U2SbN2 (I4/mmm): calculated and measured properties

Volume: calculated: SOGGA 17.32 Å³/atom; DFT-r2SCAN 18.82 Å³/atom; r²SCAN+rVV10 18.53 Å³/atom; PET-OMat-S (machine-learned potential) 18.5 Å³/atom; SevenNet-l3i5 (machine-learned potential) 18.53 Å³/atom; DFT-PBEsol 17.64 Å³/atom; PBEsol+D3(BJ)-ATM 17.1 Å³/atom; rVV10 19.08 Å³/atom; DFT (LDA) 17.27 Å³/atom; DFT-PBE 18.47 Å³/atom | expt.: 18.70 Å³/atom (diffraction); 18.67 Å³/atom (diffraction)
Lattice constant a: calculated: DFT-PBEsol 3.818 Å | expt.: 3.894 Å ((Na,Bi)2O2Cl type)
Lattice constant c: calculated: DFT-PBEsol 12.1 Å | expt.: 12.319 Å (diffraction)
Density: calculated: DFT-PBEsol 11.78 g/cm³; r²SCAN+rVV10 11.21 g/cm³; DFT-PBE 11.25 g/cm³; DFT-r2SCAN 11.04 g/cm³ | expt.: 11.116 g/cm³ ((Na0.25Bi0.75)2O2Cl type, X-ray density)